Simulation summary

| formula | symmetry | system | method | volume per atom [Å³ per atom] | experimental value |
|---|---|---|---|---|---|
| SrTiO3 | R-3, No. 148 | (10-10) biaxial strain, ε = -1.5% | DFT-r2SCAN | 13 | unstrained SrTiO3 (Pm-3m): volume = 11.91 Å³/atom (diffraction) |